Computed values

According to DFT-HSE06, NaAgYInI6 [R3] (-2% biaxial strain in the (0001) plane) has a calculated E_g^dir of 3.339 eV, an elastic strain energy of 2.200 meV per atom and an average in-plane stress (σ_xx + σ_yy)/2 (tensile > 0) of -0.431 GPa.
According to sX-LDA, r-BN [R3m] (at 3 GPa) has a calculated E_g^dir of 5.928 eV. Experimentally, BN (hexagonal (layered), P63/mmc) has a smallest direct gap of 6.42 eV (film, 300 K, photocurrent excitation spectroscopy).
At the DD-r2SCANH level, tetragonal AlHfTaO6 [P42nm] shows a calculated E_g^dir of 5.347 eV.
At the rSCAN level, trigonal Sr2CaO3 [P-3m1] shows a calculated E_g^dir of 3.976 eV.
At the r2SCAN+rVV10 level, trigonal SnS [P3m1] shows a calculated E_g^dir of 1.585 eV. Experimentally, SnS (orthorhombic puckered-layer (Pmcn), Pnma) has a smallest direct gap of 1.28 eV (300 K, polarized reflection/transmission).
At the PBE0 level, zinc-blende BP [F-43m] (+2% uniaxial strain along [110]) shows a calculated E_g^dir of 4.805 eV, an elastic strain energy of 5.505 meV per atom and an axial stress under uniaxial loading (tensile positive) of 7.750 GPa. When BP (F-43m) is measured, the smallest direct gap is 4.25 eV (film, photo- and electroreflectance).
At the DFT-HSE06 level, MgGeSe2 [P-3m1] shows a calculated E_g^dir of 1.373 eV.
At the DFT-HSE06 level, tetragonal Rb2GeF4Br2 [I4/mmm] shows a calculated E_g^dir of 5.422 eV.
According to HSE12s, wurtzite MgTe ((0001)-plane biaxial strain: +0.75%) has a calculated E_g^dir of 3.249 eV, an elastic strain energy of 0.759 meV per atom and an average in-plane stress (σ_xx + σ_yy)/2 (tensile > 0) of 0.494 GPa. Experimentally, unstrained MgTe (β, wurtzite, P63mc) has a band gap of 3.49 eV (direct).
At the HISS+SOC level, trigonal Hf2Pt2Se7Te [P3m1] (under 2 GPa pressure) (remark: doubtful: the gap is so narrow that the bands may be crossed or inverted) shows a calculated E_g^dir of 1.074 eV.
According to DFT-HSE06, SnTe [Pnma] (-1% biaxial strain in the (100) plane) has a calculated E_g^dir of 0.809 eV. Experimentally, unstrained SnTe (Fm-3m) has a band gap of 0.3 eV (0 K).
At the DFT-HSE06 level, InBiO4 [Cmmm] (-1.5% biaxial strain in the (001) plane) shows a calculated E_g^dir of 1.049 eV, an elastic strain energy of 4.688 meV per atom and an average in-plane stress (σ_xx + σ_yy)/2 (tensile > 0) of -3.804 GPa.
According to DD-r2SCANH, cubic BaSrMgMoO6 [F-43m] has a calculated E_g^dir of 4.282 eV.
According to DFT-HSE06, monoclinic Mg4SSe2Te [C2/m] has a calculated E_g^dir of 1.824 eV and a directionally averaged hole effective mass (harmonic mean) of 0.480 mₑ.
At the DFT-HSE06 level, monoclinic SnGeSeTe [P21/m] (under uniaxial strain of -1% in the [010] direction) (remark: doubtful: the step to a band edge, which was taken from another method's bands, may not hold here) shows a calculated E_g^dir of 0.888 eV.
According to DSH, orthorhombic Li3Ti3Ir3SnSi2 [Imm2] ((100)-plane biaxial strain: +2.25%) has a calculated E_g^dir of 1.733 eV.